Calculated properties

[PET-OMAD-S (machine-learned potential)] La₄Ga₃ (space group R-3, no. 148): Voigt–Reuss–Hill shear modulus = 17.69 GPa, Young's modulus (Voigt–Reuss–Hill average) = 47.78 GPa, stiffness matrix element C11 = 82.44 GPa, stiffness matrix element C12 = 45.55 GPa, stiffness matrix element C13 = 31.24 GPa, stiffness matrix element C33 = 98.43 GPa
[r2SCAN] Al₆AsN₅ (space group P31m, no. 157): m_e* = 0.28 m_0
[r2SCAN] NbMnPd6 (space group P4/mmm): electronic DOS in a window of about ±0.2 eV centered on the Fermi energy = 0.331 states/eV per atom, DOS spin polarization near E_F = 13.42 %, Voigt–Reuss–Hill shear modulus = 82.30 GPa, Young's modulus (Voigt–Reuss–Hill average) = 215.2 GPa, stiffness matrix element C11 = 306.9 GPa, stiffness matrix element C12 = 93.96 GPa
[BEEF-vdW] NaPbMnH₆ (space group F-43m, no. 216): electronic DOS in a window of about ±0.2 eV centered on the Fermi energy = 0.402 states/eV per atom, DOS spin polarization near E_F = -100 %, maximum atom-resolved spin moment = 2.162 μ_B
[PET-OMat-S (machine-learned potential)] Mg8S3Se4Te (space group P4/mmm): bulk modulus = 60 GPa
[PBEsol] MgFePd₆ (space group P4/mmm, no. 123), +2% biaxial strain in the (001) plane: calculated band-gap energy = 0.00 eV
[r2SCAN] Pt3Cu4 (space group R3m), at 1.5 GPa: volume per atom = 13.3 Å³ per atom
[PET-OMat-S (machine-learned potential)] Fe₃Co₃PdNi₅ (space group Pmm2, no. 25): heat of formation = -0.04 eV atom⁻¹
[r2SCAN] RuMo₃ (space group P2₁/m, no. 11): cell length a = 5.433 angstrom, length of lattice vector b = 2.745 angstrom, unit cell dimension c = 8.237 angstrom, density = 10.52 g/cc, nearest-neighbor distance averaged over all atoms = 2.649 angstrom, lattice parameter β (conventional cell) = 90.84 deg
[M06-SX] α-Ga2O3 (space group R-3c): calculated smallest direct gap = 5.264 eV, m_h* (harmonic average over directions) = 1.231 m_0 [measured: smallest direct gap 5.3 eV (α (corundum))]
[MACE-MPA-0 (machine-learned potential)] Au₂GaSe₃ (space group Cc, no. 9) (remark: without LO-TO splitting): highest phonon wavenumber at q = 0 (without LO–TO splitting) = 207 1/cm
[LDA] MnC₂N₂S₂ (space group C2/m, no. 12), spins up-up-down: maximum atom-resolved spin moment = 4.120 μ_B, relative total energy (ferromagnetic start = 0) = -89.85 meV per Mn atom [measured: MnC2N2S2 (C2/m): ordered moment 4.02 μB (for Mn, 1.5 K, neutron powder diffraction)]
[HSE06] CaTiAs₂O₈ (space group C2/m, no. 12): threshold energy for strong absorption (10 per micrometer) = 5.093 eV, reflectance (589 nm) = 8.690 %, real refractive index (589 nm) = 1.836, extinction coefficient k at 589 nm = 0.000, real refractive index (193 nm) = 1.954, extinction coefficient k at 193 nm = 0.551
[PET-MAD-S 1.6 (machine-learned potential)] rock-salt CdTe (space group Fm-3m, no. 225): volume per atom = 28.2 Å³ per atom [measured: CdTe (F-43m): volume 34.01 Å³/atom (diffraction)]
[LDA] GaAl₄P₄As (space group R3m, no. 160), +1.2% shear strain between [0001] and [11-20]: calculated smallest direct gap = 1.752 eV
[MACE-MPA-0 (machine-learned potential)] RhAuCd₂In₂ (space group P4/mmm, no. 123): heat of formation = -0.19 eV atom⁻¹
[r2SCAN+rVV10+SOC] Fr₃RbCu₄ (space group Pmmm, no. 47), +1% biaxial strain in the (001) plane: strain energy E_s = 0.542 meV per atom, mean in-plane normal stress in the tension-positive convention = 0.232 GPa
[SG4] InSb, +0.8% biaxial strain in the (110) plane: volume per atom = 34.9 Å³ per atom [measured: unstrained InSb (F-43m): volume 33.85 Å³/atom (diffraction)]
[r2SCAN] Mg₂TiGeO₆ (space group C2/m, no. 12): heat of formation = -2.71 eV atom⁻¹
[r2SCAN] GaAl₄Sb₂As₃ (space group I-4m2, no. 119): heat of formation = -0.44 eV atom⁻¹
[HSE06] IrCo₂NiAl₄ (space group R-3m, no. 166): heat of formation = -0.80 eV atom⁻¹
[optB88-vdW] MgGa₂S₄ (space group R3m, no. 160): heat of formation = -1.02 eV atom⁻¹
[r2SCAN] CoNi₂Ag₃Sn₆ (space group Pm, no. 6): electronic DOS in a window of about ±0.4 eV centered on the Fermi energy = 0.488 states/eV per atom
[PBEsol] SiO2 (space group I41/amd), -0.5% uniaxial strain along [100] (remark: without LO-TO splitting): highest phonon wavenumber at q = 0 (without LO–TO splitting) = 1234 1/cm [measured: unstrained SiO2 (rutile (stishovite), P42/mnm): highest zone-centre phonon 967 cm⁻¹ (Raman scattering)]
[HSE06] SrNiSO₆ (space group P312, no. 149), +1% biaxial strain in the (0001) plane, other dimensions held: m_e* = 2.72 m_0
[rigid-ion Morse (force field)] Ca₂Sc₂O₅ (space group P4/mmm, no. 123): Voigt–Reuss–Hill shear modulus = 52.03 GPa, Young's modulus (Voigt–Reuss–Hill average) = 138.3 GPa, stiffness matrix element C11 = 283.4 GPa, stiffness matrix element C12 = 158.1 GPa, stiffness matrix element C13 = 49.03 GPa, stiffness matrix element C33 = 196.2 GPa
[BEEF-vdW] C12H14MnN4O14 (space group P-1) (remark: without LO-TO splitting): highest phonon wavenumber at q = 0 (without LO–TO splitting) = 3743 1/cm
[r2SCAN+SOC] Ni5Pd (space group P4/mmm): calculated band-gap energy = 0.00 eV
[PET-OMat-S (machine-learned potential)] Ru₂NiAl (space group Fm-3m, no. 225), +0.5% biaxial strain in the (001) plane: strain energy E_s = 0.304 meV per atom, mean in-plane normal stress in the tension-positive convention = 0.738 GPa
[MACE-MPA-0 (machine-learned potential)] Pb3Sn2Se5 (space group I4/mmm), +1% biaxial strain in the (001) plane: strain energy E_s = 1.965 meV per atom, mean in-plane normal stress in the tension-positive convention = 1.046 GPa
[PBEsol+DMFT] Co2Ti3Ge4 (space group C2/m): highest long-lived on-site d-electron moment in the paramagnetic (PM) phase = 0.194 μ_B, largest instantaneous d-electron local moment = 1.654 μ_B, quasi-particle mass in units of the bare band mass = 1.292
[HSE06] Cs4CdSc2Cl12 (space group R-3m) (remark: doubtful): m_e* = 2.05 m_0